Computed values

| crystal | symmetry | system | functional | remark | result | expt. |
|---|---|---|---|---|---|---|
| CaAl2S2Se2 | Cccm | neutral Al interstitial, 56-atom cell | MVS | - | theoretical largest gap near E_F 1.911 eV; theoretical E_LUMO − E_HOMO 1.149 eV | - |
| SnMgGe2O6 | R3 | Bi substitutional on Ge (Bi_Ge) (site 2 of 2), 1 out of 8 | HLE16 | - | theoretical largest gap near E_F 2.719 eV; theoretical E_LUMO − E_HOMO 0.000 eV | - |
| ilmenite-type NbLiO3 | - | La substitutional on Nb (La_Nb), 1 out of 8 | DFT-HSE06 | - | theoretical largest gap near E_F 5.113 eV; theoretical E_LUMO − E_HOMO 5.113 eV | undoped NbLiO3 (R3c): band gap 4.0 eV (approximate value) |
| MnN4H8Cl2 | C2/m | - | DFT-HSE06 | - | theoretical largest gap near E_F 4.858 eV; theoretical E_LUMO − E_HOMO 4.858 eV; max. atomic spin moment m_s 4.505 Bohr magnetons | - |
| PbCd3Se3Te | Pmm2 | I substituting for Te, 1 in 4 | DFT-HSE06 | - | theoretical largest gap near E_F 1.887 eV; theoretical E_LUMO − E_HOMO 0.000 eV | - |
| Zn8S5Se3 | R3m | neutral Se vacancy defect (Vac_Se) (site 2 of 3), calculated in a cell of 48 atoms | BEEF-vdW | - | theoretical largest gap near E_F 1.593 eV; theoretical E_LUMO − E_HOMO 1.593 eV | - |
| ZnLu2O4 | C2/m | - | r²SCAN+D3(BJ) | - | theoretical largest gap near E_F 3.266 eV; theoretical E_LUMO − E_HOMO 3.266 eV | - |
| KTaO3 | Pm-3m | Se substituting for O, 1 in 24 | DFT-r2SCAN | - | theoretical largest gap near E_F 2.055 eV; theoretical E_LUMO − E_HOMO 2.055 eV | KTaO3 (Pm-3m): band gap 3.5 eV (n-type) |
| CdZn7O8 | P3m1 | La substituting for Cd, 1 in 4 | DFT-HSE06 | doubtful: the k-mesh, or the interpolation on it, may be too coarse | theoretical largest gap near E_F 1.130 eV | - |
| gamma-Mg2GeO4 | - | C substitutional on O (C_O), 1 out of 32 | GW (G0W0@r²SCAN) | - | theoretical largest gap near E_F 4.496 eV; theoretical E_LUMO − E_HOMO 4.496 eV | Mg2GeO4 (spinel, Fd-3m): optical gap 5.1 eV (film, spectroscopic ellipsometry) |
| RuSrTeO6 | P312 | F substitutional on O (F_O), 1 out of 18 | PBE0 | - | theoretical largest gap near E_F 2.172 eV; theoretical E_LUMO − E_HOMO 2.172 eV; total magnetization of the cell 5 Bohr magnetons; max. atomic spin moment m_s 1.239 Bohr magnetons | - |
| ZnLiRbO2 | C2/m | S substitutional on O (S_O) (3-fold site), S doping level: 12.5% | N12-SX | - | theoretical largest gap near E_F 3.731 eV; theoretical E_LUMO − E_HOMO 3.731 eV | - |
| triclinic Mo2Ag2O7 | - | - | DFT-HSE06 | doubtful: this method may have relaxed the cell to another structure than the given one | theoretical largest gap near E_F 3.442 eV; theoretical E_LUMO − E_HOMO 3.442 eV | band gap 2.63 eV (diffuse reflectance) |
| Ga3P2As | C222 | - | DFT-HSE06 | - | theoretical largest gap near E_F 2.015 eV; theoretical E_LUMO − E_HOMO 2.015 eV | - |
| BiTl2ScS4 | P2/m | Se substitutional on S (Se_S) (6-fold site), 1 out of 16 | r²SCANh | - | theoretical largest gap near E_F 1.334 eV; theoretical E_LUMO − E_HOMO 1.334 eV | - |
| InCd3ScO6 | R3m | Au substitutional on Cd (Au_Cd) (site 2 of 3), 1 out of 12 | DD-RSH-CAM | doubtful | theoretical largest gap near E_F 1.466 eV | - |